First-principles data

Within r²SCAN, neutral antisite germanium on the tin sublattice (GeSn) (next to 4 Ge) in ordered Sn0.25Ge0.625Si0.125 in R3m, #160 (32-atom cell) is found to have a density of states within about 0.4 eV of the Fermi energy of 0.057 states/eV per atom.
Within GGA-PBEsol, a neutral Ge vacancy in ZrGeO4 in Cmmm (24-atom cell) is found to have a cell spin magnetic moment of 4 μ_B and a highest spin moment of any atom of 0.876 μ_B.
a (11-20)-oriented cesium dichloroiodate surface in R-3m, #166 (15.0 Å film) was studied in LDA, where its average distance from each atom to its closest neighbor equals 2.765 Å, its film thickness measured between the outermost atomic centers equals 12.27 Å and its minimum interatomic distance equals 2.532 Å.
Within LDA, a (100)-oriented orthorhombic nickel monosilicide surface in Pnma, #62 (7.7 Å film) (remark: doubtful: it includes the strain energy of another functional's geometry) is found to have a specific surface energy of 2.6 J/m^2.
InGaNAs in P3m1 was studied in PET-MAD-S 1.6 (machine-learned potential), where its C44 equals 30.35 GPa, its ν_VRH equals 0.376, its Vickers hardness (empirical model) equals 3.205 GPa, its longitudinal sound velocity vl (polycrystalline) equals 4.222 km s⁻¹, its speed of sound (shear waves, polycrystal) equals 1.884 km s⁻¹ and its Debye temperature from elastic constants equals 237.2 K.
Experimentally, CrReO4 (C2/m) has a volume of 10.23 Å³/atom (diffraction). Within r²SCAN, CrReO4 in P-43m, #215 is found to have a V/N of 14 Å³ per atom.
a (001)-oriented monoclinic dilithium carbonate surface (5.8 Å film) was studied in r²SCAN (remark: doubtful: it includes the strain energy of another functional's geometry), where its specific surface energy equals 0.3 J/m^2.
YSc2AlN4 in Cmmm, #65 was studied in GGA-PBE (remark: doubtful: the cell and its end members may not have kept one structure), where its mixing enthalpy with respect to Cmmm YSc3N4 and Cmmm YAl3N4 equals 24.68 meV per atom.
Within GGA-PBEsol, a (001)-oriented Y2Al3As2 surface in C2/m, #12 (7.0 Å film) is found to have a specific surface energy of 0.7 J/m^2.
A neutral carbon self-interstitial (C_i) in tetratantalum hafnium pentacarbide in Immm, #71 (30-atom cell) was studied in r²SCAN, where its density of states within about 0.4 eV of the Fermi energy equals 0.263 states/eV per atom.
TiGa3O6 in R3 was studied in GGA-PBEsol, where its ρ equals 5.850 g/cm³, its average distance from each atom to its closest neighbor equals 1.942 Å, its unit-cell parameter a equals 5.057 Å, its c equals 13.58 Å and its average bond length from Ga to its 6 closest atoms equals 2.022 Å.
A neutral Ti-on-Nb antisite in TiNbMoSi6 in P2 (36-atom cell) was studied in GGA-PBEsol, where its density of states within about 0.4 eV of the Fermi energy equals 0.325 states/eV per atom.
Li substituting for Mg in MgCNi3 in Pm-3m (25% Li) was studied in rVV10 (remark: doubtful), where its density of states within about 0.4 eV of the Fermi energy equals 0.666 states/eV per atom.
Within GGA-PBEsol, Ti2CrN3 in Immm is found to have a longitudinal sound velocity vl (polycrystalline) of 9.528 km s⁻¹, a speed of sound (shear waves, polycrystal) of 5.540 km s⁻¹ and a Debye temperature from elastic constants of 879.9 K.
Within PET-OMat-S+D3(BJ) (machine-learned potential), a (010)-oriented ordered Sn0.5Ge0.5O2 surface in Cmmm, #65 (6.6 Å film) is found to have a specific surface energy of 1.1 J/m^2.
Ru3CoNi2Al6 in P-3m1 was studied in GGA-PBEsol, where its density of states within about 0.4 eV of the Fermi energy equals 0.269 states/eV per atom.
ScHfAg2 in P4/mmm, #123 was studied in GGA-PBEsol, where its unit-cell parameter a equals 3.287 Å, its c equals 7.078 Å, its ρ equals 9.536 g/cm³, its average distance from each atom to its closest neighbor equals 2.914 Å and its average bond length from Ag to its 14 closest atoms equals 3.114 Å.
Within GGA-PBE, a (010)-oriented ordered AlP0.5As0.25Sb0.25 surface in Cm, #8 (10.1 Å film) is found to have an electron affinity of 4.5 eV.
ordered Na0.75Li0.25H in Pm-3m, #221 was studied in GGA-PBEsol, where its formation energy equals -0.2 eV/atom.
A sheet of NbWS4 in Pm (2 layers) was studied in PBE+D3(BJ), where its vacuum work function equals 5.9 eV.
A neutral nitrogen vacancy defect (VN) (site 1 of 8) in GeSi2N4 in Pm, #6 (28-atom cell) was studied in GGA-PBEsol, where its mean radial displacement of the defect's first coordination shell (positive outward) equals -0.109 Å and its displacement d_max of the most displaced host atom equals 0.433 Å.
Within GGA-PBEsol, a neutral lithium self-interstitial (Li_i) in LiAg3 in P6_3/mmc, #194 (under +3% of biaxial strain in the (0001) plane, 24-atom cell) is found to have a displacement d_max of the most displaced host atom of 0.983 Å.
AlIn2GaO6 in P-6m2 was studied in HSE06@PBE, where its theoretical largest gap near EF equals 3.193 eV and its theoretical energy gap between occupied and unoccupied states equals 3.193 eV.
Chlorine at the selenium position (ClSe) in manganese monoselenide in R-3m, #166 (1 in 14) was studied in rSCAN (remark: doubtful), where its cell spin magnetic moment equals 0.002 μ_B and its highest spin moment of any atom equals 4.259 μ_B.